Simulation summary

Compound, Symmetry, System, experiment, Theory, Remark, Result
Cu2SnCl6, R3, +3% biaxial strain in the (0001) plane, -, r2SCAN+D3(BJ)-ATM+SOC, -, ΔE vs. the undeformed cell 7.764 meV per atom; avg. in-plane stress (+ = tension) 1.702 GPa
orthorhombic BaZnLa2O5, No. 71, -, -, r2SCAN+D3(BJ)-ATM, -, enthalpy of formation -3.06 eV atom⁻¹
rhombohedral KGeP, No. 160, -, -, PBEsol on HSE06 bands with spin–orbit coupling, -, "isotropic average of the electron mobility at T = 300 K 173.5 cm2/V·s; in-plane (basal) electron mobility at 300 K 218.4 cm2/V·s; electron mobility (∥ c, 300 K) 83.56 cm2/V·s; p-type carrier mobility at 300 K (orientational average) 70.02 cm2/V·s; hole mobility within the (001) plane at 300 K 18.50 cm2/V·s; μ_h along c at 300 K 173.1 cm2/V·s"
HgB2C8N8, P-3m1, -, -, PBEsol0, -, calculated E_g (direct) 7.187 eV
hexagonal Pd2Au3In3, No. 189, -, -, PBEsol+SOC, -, calculated energy band gap 0.00 eV
orthorhombic Au2NiAg3In2, No. 21, -, -, vdW-DF-cx, -, enthalpy of formation -0.03 eV atom⁻¹
monoclinic KAgAu2Se2, No. 12, -, -, optB88-vdW, -, enthalpy of formation -0.41 eV atom⁻¹
tetragonal indium monoselenide, No. 139, -, "InSe (rhombohedral, R3m): smallest direct gap 1.35 eV", HSE06+D3(BJ), doubtful, calculated E_g (direct) 1.430 eV
MgGeN2, R3m, "+3% biaxial strain in the (10-10) plane, other dimensions held", "MgGeN2 (Pna21): band gap 4.28 eV (film, optical transmittance)", HSE06 hybrid DFT, -, calculated E_g (direct) 1.101 eV
tetragonal MgLiAgTiSe4, No. 82, -, -, r2SCAN meta-GGA, -, mean atomic volume 25.4 A^3/atom
orthorhombic Ag2FeSnS4, No. 42, -, -, HSE06 hybrid DFT, -, calculated energy band gap 1.75 eV
hexagonal HfZrMoN3, No. 187, -, -, DFT (PBEsol), without LO-TO splitting, highest-frequency Γ mode without LO–TO splitting 604 1/cm
GaPSe4, P-42c, -, -, r2SCAN+D3(BJ), -, mean atomic volume 27.6 A^3/atom
tetragonal Hf4PtPd, No. 123, -, -, HISS, without LO-TO splitting, highest-frequency Γ mode without LO–TO splitting 174 1/cm
MgCd2Zn3Te6, Cm, -, -, MACE-MPA-0+D3(BJ) (machine-learned potential), without LO-TO splitting, highest-frequency Γ mode without LO–TO splitting 258 1/cm
trigonal SrAl2C2, No. 164, -, -, r2SCAN meta-GGA, -, harmonic average of the effective mass of holes over crystal directions 0.458 m₀
A15 trimolybdenum silicide, -, -, -, OFR2, doubtful, "near-Fermi-level density of states (DOS, window half-width ≈ 0.2 eV) 0.490 states/eV per atom"
orthorhombic zinc germanate, No. 74, -, -, N12, -, enthalpy of formation -1.57 eV atom⁻¹
In2Al3PAs4, I-4m2, +2.4% shear strain between [001] and [100], -, r2SCAN meta-GGA, without LO-TO splitting, highest-frequency Γ mode without LO–TO splitting 412 1/cm
In2AlP3, P-3m1, -, -, DFT (PBEsol), -, intrinsic resistivity at 300 K 43.5 uOhm cm
Y2PdZnAl4, Amm2, -, -, DFT (PBEsol), -, intrinsic resistivity at 300 K 40.4 uOhm cm
monoclinic ordered Cs0.25Rb0.25K0.5I, No. 10, -, -, r2SCAN+rVV10, -, mean atomic volume 47.9 A^3/atom
orthorhombic SrCa2MgO4, No. 65, -, -, MACE-MPA-0 (machine-learned potential), -, Θ_D (elastic) 561.5 K
monoclinic bismuth tellurobromide, No. 11, -, BiTeBr (CdI2 type): band gap 0.6 eV (approximate), DD-RSH-CAM, -, calculated energy band gap 1.90 eV
hexagonal Ag3In, No. 187, -, -, GAM, -, "near-Fermi-level density of states (DOS, window half-width ≈ 0.2 eV) 0.288 states/eV per atom"
orthorhombic nitrogen, No. 20, P = 3 GPa, N2 (solid) at ambient pressure: refractive index 1.22 (4 K), HSE06+BSE, -, ground-state direct-exciton binding energy 5.217 eV; lowest bright exciton energy 7.542 eV; refractive index at 589 nm including excitonic effects 1.497
tetragonal Al2S2Te, No. 109, -, -, DFT-LDA, -, C44 23.65 GPa; highest Gamma-point phonon wavenumber of the calculated cell 482.0 1/cm; Voigt-Reuss-Hill Poisson ratio ν_VRH 0.215; longitudinal sound speed in the polycrystalline material 4.172 km/s; transverse acoustic velocity v_T in polycrystalline form 2.514 km/s; Θ_D (elastic) 286.9 K
PdAuIn2, Fm-3m, -, -, DFT (PBEsol), -, "near-Fermi-level density of states (DOS, window half-width ≈ 0.2 eV) 0.251 states/eV per atom; mean Fermi velocity ⟨v_F⟩ 11.29 10⁵ m/s; isotropically averaged Drude plasma energy 6.890 eV; direction-averaged ρλ 12.15 10⁻¹⁶ Ω m²"
tetragonal BeCuAgGeSe4, No. 82, -, -, r2SCAN+rVV10, -, excess enthalpy over a mechanical mixture of I-42m BeCu2GeSe4 and I-42m BeAg2GeSe4 15.58 meV per atom
CsCl-type ruthenium aluminide, -, -3% [111] uniaxial strain, "unstrained RuAl (Pm-3m): band gap 0 eV (metallic, no gap)", HSE06 hybrid DFT, -, calculated energy band gap 0.00 eV
cubic Sr8Co3Ru, No. 221, -, -, MACE-MPA-0 (machine-learned potential), -, mean atomic volume 34.7 A^3/atom
Mg4PdAg, P4/mmm, -, -, N12, -, wavenumber of the lowest-lying optical phonon at the Brillouin zone centre (negative if imaginary) 70.98 1/cm